Simulation summary

Formula; Space group; System; lab value; Functional; Result
tausonite (strontium titanium trioxide); -; at p = 10 GPa; SrTiO3 (Pm-3m): electron mass = 1.5 mₑ (a cyclotron mass, at a low temperature, by quantum oscillations, on electron-doped single crystals); rev-vdW-DF2; mean electron effective mass 0.53 m_e
orthorhombic cadmium selenate; No. 63; -; -; PBE0@PBE; computed band gap 4.23 eV